* SrSnCSe (R3m), at 2 GPa: PBEsol (remark: doubtful) density of states within about 0.2 eV of the Fermi energy 0.324 states/eV per atom
* HfCd₂ (Fd3̄m): PBEsol density of states within about 0.2 eV of the Fermi energy 1.242 states/eV per atom, arithmetic mean of the Voigt and Reuss shear moduli 50.00 GPa, Young's modulus (Voigt–Reuss–Hill average) 129.7 GPa, C11 170.2 GPa, C12 74.37 GPa, C44 51.45 GPa
* Ti₂PtPdSi₂ (Pmn2₁), +1.2% uniaxial strain along [001]: r2SCAN unit-cell parameter a 3.768 Å, cell parameter along the b axis 6.330 Å, unit cell dimension c 7.455 Å, calculated density 8.470 g/cc, mean distance to the closest neighbouring atom 2.487 Å, min. Ti–1NN distance 2.636 Å
* face-centered cubic Pd: PBEsol atomic volume 14.5 Å³ per atom [expt.: volume = 14.71 Å³/atom (diffraction)]
* In₃As₂Sb (Cm), Cm order with 50% unlike pairs: PBEsol formation energy -0.14 eV atom⁻¹
* SnPb₃O₄ (I4mm), -1.2% biaxial strain in the (001) plane: GW (G0W0@PBE) calculated minimum direct energy gap 2.254 eV
* HfMo₂Si₆ (C222): PBEsol formation energy -0.55 eV atom⁻¹
* GeSiO4 (Cmmm), -1% biaxial strain in the (100) plane: RPBE strain energy 3.666 meV per atom, average in-plane stress (tensile positive) -6.479 GPa